alpha-Pt2Si, at 5 GPa by DFT-r2SCAN => a-axis lattice constant 3.926 Å, c 5.899 Å, volumetric mass density 15.28 g/cc, mean nearest-neighbour distance 2.455 Å, distance from silicon to the closest atom in its first coordination shell 2.455 Å, longest center-to-vertex distance in the Si coordination polyhedron 2.455 Å [experimental value: Pt2Si (α, ZrH2 type, I4/mmm) at ambient pressure: density = 15.196 g/cm³ (at 34 at.% Si, X-ray density); Pt2Si (I4/mmm) at ambient pressure: a = 3.948, c = 5.963 Å (diffraction)]
ZnLiN (F-43m) by DFT-PBEsol (remark: doubtful) => mean electronic dielectric constant ε_∞ 7.860, mean κ_lat (T = 300 K) 14.99 W/(m K), average κ_L at 300 K (isotopically pure) 17.74 W/(m K), directionally averaged long-wavelength refractive index 2.804
fluorite-type LuH2 by DFT-r2SCAN => density of states within about 0.2 eV of the Fermi energy 0.181 states/eV per atom, mean carrier speed at the Fermi energy 7.690 10⁵ m/s, G_H 69.78 GPa, polycrystalline Young's modulus (Hill) 168.9 GPa, single-crystal elastic constant C11 165.1 GPa, single-crystal elastic constant C12 63.09 GPa
ordered In0.25Ga0.75Sb (P-43m) by DFT-PBEsol => G_H 26.77 GPa, polycrystalline Young's modulus (Hill) 67.92 GPa, frequency of the highest optical mode at Γ in the computed cell 208.9 cm^-1, E_mix (ref. GaSb and InSb, both F-43m) 13.06 meV atom⁻¹, Poisson's ratio (Voigt–Reuss–Hill average) 0.268, empirically estimated Vickers hardness 4.043 GPa
Mo3TiN4 (Pm-3m) by DFT-PBEsol (remark: without LO-TO splitting) => highest optical phonon frequency at Γ 456 cm^-1
LiPN2 (I-42d) by DFT-r2SCAN => harmonic mean of the directional hole effective masses 1.220 mₑ
c-BAs, at 3 GPa by DFT-r2SCAN => harmonic mean of the directional hole effective masses 0.220 mₑ
ordered Al0.25Ga0.75P (I-42m) by DFT-PBEsol => E_f -0.45 eV per atom
BiRbS2 (R-3m) by DFT (LDA) => calculated E_g (direct) 1.618 eV
KO3Br (R3m), +3.6% biaxial strain in the (0001) plane by DFT-r2SCAN => a-axis lattice constant 6.170 Å, volumetric mass density 3.215 g/cc, mean nearest-neighbour distance 1.927 Å, distance from potassium to the closest atom in its first coordination shell 2.941 Å, longest center-to-vertex distance in the K coordination polyhedron 3.136 Å, strain perpendicular to the (0001) plane -4.215 % [experimental value: unstrained KO3Br (R3m): a = 6.014, c = 8.156 Å; unstrained KO3Br (hexagonal, R3m): density = 3.27 g/cm³ (298 K)]
NbW7 (Im-3m) by DFT-PBEsol => volume per atom 15.9 Å3/atom
rock-salt ScN (Fm-3m), at 2 GPa by DFT (LDA) => volume per atom 10.8 Å3/atom [experimental value: ScN (Fm-3m) at ambient pressure: volume = 11.46 Å³/atom (diffraction)]
2H-SnS2 (P-3m1) by DFT (LDA) => lowest optical-branch frequency at the BZ center (negative for an imaginary mode) 206.9 cm^-1
rock-salt InN (Fm-3m) by PET-OMat-S (machine-learned potential) => E_f 0.25 eV per atom [experimental value: InN (P63mc): formation enthalpy = -0.0911 eV/atom (298 K)]
Mo2W (I4/mmm) by EAM (force field) => bulk modulus 300 GPa
ordered Mg0.75Zn0.25O (Pm-3m), -2% biaxial strain in the (001) plane by DFT-PBEsol (remark: doubtful) => harmonic mean of the directional hole effective masses 0.868 mₑ
ordered Sn0.25Si0.75 (P3m1), -1.6% biaxial strain in the (0001) plane by DFT-r2SCAN => strain perpendicular to the (0001) plane 0.535 %
HfSiC2 (P3m1) by SevenNet-0 (machine-learned potential) => E_f -0.24 eV per atom
Al2MgGeN4 (I-4), on the lattice of MgGa2GeN4 by DFT-r2SCAN (remark: doubtful) => harmonic mean of the directional hole effective masses 1.594 mₑ
RuMoCu2 (P4/mmm) by DFT-r2SCAN => bulk modulus 227 GPa
AlCuHf2 (P4/mmm) by DFT-PBE => density of states within about 0.2 eV of the Fermi energy 0.616 states/eV per atom, mean carrier speed at the Fermi energy 3.907 10⁵ m/s
AlP (F-43m), on the lattice of AlAs by GW (G0W0 from PBE) => calculated bandgap 2.50 eV [experimental value: unstrained AlP (F-43m): band gap = 2.49 eV]
Zn4Te3O (P-43m) by DFT (LDA) => E_mix (ref. ZnTe and ZnO, both F-43m) 203.3 meV atom⁻¹
Al2CaC2 (P-3m1) by DFT-r2SCAN => E_f -0.41 eV per atom